Computed values

HSE06 gives cubic potassium hexabromoosmate(IV) (remark: doubtful: the run may have ended in a false, metastable or unconverged electronic or spin state) a max. atomic spin moment ms of 1.544 μ_B.
PBEsol+SOC predicts that VMnLi4As3O12 in P1, No. 1 has a max. atomic spin moment ms of 4.438 μ_B and a maximum on-site orbital magnetic moment (absolute value) of 0.118 μ_B.
WC gives Rb2VBr2I4 in I4/mmm a max. atomic spin moment ms of 1.110 μ_B.
B3PW91 predicts that La2FeCoO6 in R-3 (-2.25% uniaxial strain along [0001], other dimensions held) has a max. atomic spin moment ms of 4.063 μ_B.
LAK gives Na2MoOCl5 in I4mm a max. atomic spin moment ms of 0.924 μ_B.
LDA gives CdMnOS in Pmmn (spins 90° spiral) a max. atomic spin moment ms of 3.044 μ_B.
HSE06 predicts that lead iron tantalate (Pb2FeTaO6) in Pmm2, No. 25 (remark: not the ground state) has a max. atomic spin moment ms of 4.223 μ_B. As measured, Pb2FeTaO6 (alloy, R3m) has an ordered moment of 3.08 μB (for Fe, 10 K, neutron powder diffraction).
PBEsol+SOC predicts that LiFeF6 in R-3 has a max. atomic spin moment ms of 2.322 μ_B and a maximum on-site orbital magnetic moment (absolute value) of 0.002 μ_B.
HSE06 gives ordered MnSe0.75S0.25 in P-43m, No. 215 (remark: not the ground state) a max. atomic spin moment ms of 4.525 μ_B.
HSE06 predicts that IrFeO4 in I41md, No. 109 has a max. atomic spin moment ms of 1.808 μ_B.
r2SCAN gives Co3Al2Se6 in R3 (spins up-up-down) a max. atomic spin moment ms of 2.322 μ_B.
HSE06 predicts that Cu4Ni2SiGeO10 in Cm (+0.75% uniaxial strain along [001]) has a max. atomic spin moment ms of 1.735 μ_B.